formula & space group & case & measured & method & remark & cell volume per atom [Å³/atom] \\
\hline
NaAgNb2O6 & R3 & - & - & r2SCAN & - & 12.1 \\
ZrSe2 & P-3m1 & under uniaxial strain of -1% in the [1-100] direction & - & GFN1-xTB (tight binding) & doubtful: it relaxed to a cell whose proportions differ from the given one's by over 8% & 24.4 \\
IrNiRuSi6 & Imm2 & - & - & revPBE & - & 15.0 \\
Rb2N2O3Se2S & Pm & +1.6% (001) biaxial strain & - & MACE-MPA-0+D3(BJ) (machine-learned potential) & - & 24.2 \\
Ta2Mo2O11 & R-3m & - & - & PET-OMat-S+D3(BJ) (machine-learned potential) & - & 15.7 \\
BaCeO2F2 & R3m & +1% (10-10) biaxial strain & - & PBE & - & 17.1 \\
GeSi2O6 & C222 & - & - & vdW-DF-cx & - & 14.7 \\
FeNiB & Ima2 & +1.2% biaxial strain in the (001) plane & - & PET-OMat-S (machine-learned potential) & - & 9.0 \\
MgZn2In2O6 & R3m & - & - & MACE-MPA-0+D3(BJ) (machine-learned potential) & - & 13.0 \\
Hg3STe2 & P3m1 & - & - & LDA & - & 30.5 \\
Pd2Ge & P6_3/mmc & - & - & PET-OMAD-S (machine-learned potential) & - & 14.6 \\
In3AlN4 & Pm & - & - & GFN1-xTB (tight binding) & - & 16.0 \\
Mo5B2Si & I4/mcm & at 20 GPa & Mo5B2Si (I4/mcm) at ambient pressure: volume = 12.47 Å³/atom (diffraction) & PET-OMat-S (machine-learned potential) & - & 11.9 \\
KO3Br & R3m & -2% biaxial strain in the (0001) plane & unstrained KO3Br (R3m): volume = 16.95 Å³/atom (diffraction) & CHGNet 0.3.0 (machine-learned potential) & - & 18.2 \\
Pt3ZnO6 & Cmmm & under uniaxial strain of +1% in the [100] direction & - & PBEsol & - & 11.2 \\
HgCd2S2Se & P3m1 & - & - & RPBE & - & 28.7 \\
NbTiSiGe & Pmmm & at 2.5 GPa & - & PBE & - & 15.7 \\
SbGaSe2Te & R3m & - & - & PBE+D3(BJ) & - & 25.6 \\
WC-type CrC & - & -1% (0001) biaxial strain & - & PBEsol & - & 7.9 \\
TiMo & Cmmm & under uniaxial strain of +2% in the [001] direction & - & PBE & - & 16.0 \\
InGaAsSb & Pmm2 & - & - & PBE & - & 29.8 \\
WHfO4 & Cmmm & - & - & MACE-MPA-0 (machine-learned potential) & doubtful: it relaxed to a cell whose proportions differ from the given one's by over 8% & 12.7 \\
kagome LuMn6Sn6 & P6/mmm & -1% (0001) biaxial strain & - & PBE & - & 17.3 \\
FeNi & P-6m2 & - & FeNi (P4/mmm): volume = 11.49 Å³/atom (diffraction) & PET-OMat-S (machine-learned potential) & - & 11.2 \\
HfGeZrTiO8 & I-4 & +0.8% biaxial strain in the (001) plane & - & PBEsol & - & 10.5 \\
GaIn3N4 & Pm & - & - & PET-OMAD-S (machine-learned potential) & - & 14.4 \\
Sc4AlN5 & R-3m & - & - & MACE-MPA-0+D3(BJ) (machine-learned potential) & - & 10.6 \\
SnTaS2Se2 & P3m1 & - & - & PBE+D3(BJ) & - & 21.4 \\
Au2CuGe3 & P-3m1 & +1.5% (0001) biaxial strain & - & PBE & - & 19.1 \\
ZrWTi2C4 & R-3m & -3% (0001) biaxial strain & - & PBEsol & - & 10.2 \\
IrCu & Cmmm & - & - & PET-OMat-S (machine-learned potential) & - & 13.7 \\
Te & Pm-3m & +1.5% (110) biaxial strain & unstrained Te (P3121): volume = 34.00 Å³/atom (diffraction) & PBE & - & 33.1 \\